Simulation summary

When Co3Ga in Pm-3m, no. 221 ((001) biaxial strain, ε = -1%) is calculated with OFR2, the mean atomic volume is 11.0 A^3/atom.
We ran vdW-DF on Au2Pb3 in P6_3/mmc, no. 194 ((0001) biaxial strain, ε = +0.5%) and found that its mean atomic volume is 30.0 A^3/atom.
We ran MACE-MPA-0 (machine-learned potential) on PuGe3 in Pm-3m (remark: not the ground state) and found that its mean atomic volume is 19.5 A^3/atom.
We ran vdW-DF on Ag2CaBr4 in C2/m, no. 12 and found that its mean atomic volume is 32.7 A^3/atom.
We ran PBEsol on Pb2CdSnS4 in P4mm, no. 99 ((001) biaxial strain, ε = +1.5%) and found that its mean atomic volume is 24.5 A^3/atom.
We ran r2SCAN on Cd2SnSiAs4 in Aem2, no. 39 and found that its mean atomic volume is 26.2 A^3/atom.
When In4PbGe3Te4 in Pm, no. 6 ((001) biaxial strain, ε = +1.5%) is calculated with r²SCAN+D3(BJ), the mean atomic volume is 33.5 A^3/atom.
When Pd5AuBi4 in Immm, no. 71 (P = 2 GPa) is calculated with PBEsol, the mean atomic volume is 20.3 A^3/atom.
When B2 TiNi in Pm-3m is calculated with PBEsol, the mean atomic volume is 13.1 A^3/atom. As measured, TiNi (P21/m) has a volume of 13.70 Å³/atom (diffraction).
When Ni2SnSb in P-6m2, no. 187 is calculated with vdW-DF2, the mean atomic volume is 19.9 A^3/atom.
We ran PBEsol on ErSH in P-6m2, no. 187 and found that its mean atomic volume is 14.1 A^3/atom.
When Pd4Ag5 in Immm, no. 71 ((100) biaxial strain, ε = -1.5%) is calculated with r2SCAN, the mean atomic volume is 15.9 A^3/atom.
When Sn2Pb3Se3Te2 in R-3m, no. 166 is calculated with PBEsol, the mean atomic volume is 29.4 A^3/atom.
We ran r2SCAN on In4AlP3As2 in Imm2, no. 44 and found that its mean atomic volume is 25.5 A^3/atom.
We ran PBEsol on CaZrO3 in R-3c and found that its mean atomic volume is 13.0 A^3/atom. Experimentally, CaZrO3 (Pm-3m) has a volume of 12.99 Å³/atom (diffraction).
We ran r2SCAN on silica (SiO2) in P2_1/c, no. 14 and found that its mean atomic volume is 12.8 A^3/atom. Experiment gives SiO2 (P3121) a volume of 12.58 Å³/atom (diffraction).